Simulation summary

1. ScCo2Sn (Pm-3m): LDA DOS within ~0.4 eV of EF 0.728 states/eV per atom, spin polarisation near the Fermi level 1.84 %, maximum atom-resolved spin moment 0.439 μ_B; vs lab value: ScCo2Sn (Fm-3m): ordered moment 0.55 μB (for Co, magnetization at 5 K)
2. triclinic C12H16Cl2AuN4O2 (P-1, no. 2), P = 4 GPa: r2SCAN+D4 (remark: doubtful: the average over energy may be far from the value at the Fermi level itself, and can even change the other way) DOS within ~0.4 eV of EF 0.072 states/eV per atom
3. orthorhombic PdAgCuS4 (Imma, no. 74), P = 6 GPa: PBEsol (remark: doubtful: the average over energy may be far from the value at the Fermi level itself, and can even change the other way) DOS within ~0.4 eV of EF 0.482 states/eV per atom
4. MoPdS4 (P21/c): HSE06 DOS within ~0.4 eV of EF 0.376 states/eV per atom